Calculations on rhombohedral LaSb2FeO6 (R3, rhombohedral) with DFT (PBE) yield a largest single-site spin moment (m_max) of 4.111 μB. Calculations on tetragonal LiMnAsO4 (I-4, tetragonal) ([001] axis strained uniaxially by +1.6%) with mBJ yield a largest single-site spin moment (m_max) of 4.609 μB. With DFT (PBEsol), we obtain for trigonal Ge2V2Te5 (P-3m1, trigonal) (P-3m1 ordering, 29% unlike pairs) a largest single-site spin moment (m_max) of 2.000 μB. Calculations on orthorhombic RbVO2F2 (Pnma, orthorhombic) with r2SCAN meta-GGA yield a largest single-site spin moment (m_max) of 0.000 μB. With PBE+U, we obtain for Cs4MnNi3F12 (R-3m) a largest single-site spin moment (m_max) of 4.670 μB. With DFT (PBE), we obtain for rhombohedral CoO (R-3m, rhombohedral) (at the lattice parameters of MnO) a largest single-site spin moment (m_max) of 2.480 μB. Measurements on unstrained CoO (rock salt, Fm-3m) find an ordered moment of 3.8 μB (for Co). With PBE+U, we obtain for BaV2P4O14 (P-1) a largest single-site spin moment (m_max) of 1.890 μB. Calculations on SrCuMnF7 (C2) with PBE+U yield a largest single-site spin moment (m_max) of 3.840 μB. Calculations on Fe2Si2O7 (C2/c) with PBE+U yield a largest single-site spin moment (m_max) of 4.310 μB. Calculations on orthorhombic MnNiF4 (Cmmm, orthorhombic) ([100] axis strained uniaxially by -0.8%) with DFT (PBEsol) yield a largest single-site spin moment (m_max) of 4.330 μB, an energy relative to the unstrained structure of 0.498 meV atom⁻¹ and a tension-positive uniaxial stress of -1.249 GPa. Calculations on CoNbO2F2 (C2/c) with PBE+U yield a largest single-site spin moment (m_max) of 2.220 μB. With DFT (PBEsol), we obtain for tetragonal CaMnAsBi (I4/mmm, tetragonal) (biaxial ε∥ = +4.5%, (001) plane) a largest single-site spin moment (m_max) of 3.551 μB. With DFT-LDA, we obtain for B2 MnPt (remark: not the ground state) a largest single-site spin moment (m_max) of 3.505 μB. As measured, MnPt (P4/mmm) has an ordered moment of 4.3 μB (powder, for Mn, 295 K, neutron diffraction). Calculations on SmCo2Al3 (P6/mmm) (+1% biaxial strain in the (0001) plane) with DFT (PBEsol) yield a largest single-site spin moment (m_max) of 5.394 μB and an average in-plane stress (tensile positive) of 1.384 GPa. With PBE+U, we obtain for tetragonal CdFe2O4 (I4_1/amd, tetragonal) a largest single-site spin moment (m_max) of 4.290 μB. With PBE+U, we obtain for orthorhombic Li2CoNiO4 (Imma, orthorhombic) a largest single-site spin moment (m_max) of 1.470 μB. Calculations on cubic Hf3Cr3B (Fd-3m, cubic) with DFT (PBE) yield a largest single-site spin moment (m_max) of 0.930 μB. Calculations on monoclinic HfNbV2O8 (C2/m, monoclinic) (alternating spin-up and spin-down (110) planes) with MS2 yield a largest single-site spin moment (m_max) of 1.616 μB. With PBE+U, we obtain for tetragonal CoSb2O4 (P4_2/mbc, tetragonal) a largest single-site spin moment (m_max) of 2.720 μB. Measurements on it find an ordered moment of 3.73 μB (for Co). Calculations on orthorhombic H2MnFeO4 (Pmc2_1, orthorhombic) with HSE06 hybrid DFT yield a largest single-site spin moment (m_max) of 4.171 μB. With HSE06 hybrid DFT, we obtain for CdCl2-type CoCl2 (biaxial ε∥ = -2.25%, (0001) plane) a largest single-site spin moment (m_max) of 2.658 μB. As measured, unstrained CoCl2 (rhombohedral, R-3m) has an ordered moment of 3.1 μB (for Co, neutron diffraction). With DFT (PBE), we obtain for cubic MnSe (F-43m, cubic) (alternating spin-up and spin-down (111) planes) a largest single-site spin moment (m_max) of 3.753 μB. Calculations on Mn3Sn (P63/mmc) with DFT (PBEsol) yield a largest single-site spin moment (m_max) of 1.611 μB. Measurements on it find an ordered moment of 3 μB (for Mn, by neutron diffraction). With r2SCAN meta-GGA, we obtain for weberite-type Na2NiAlF7 a largest single-site spin moment (m_max) of 1.770 μB. In the lab, Na2NiAlF7 (phase not stated) shows an ordered moment of 1.1 μB (for Ni, 4.2 K, neutron diffraction).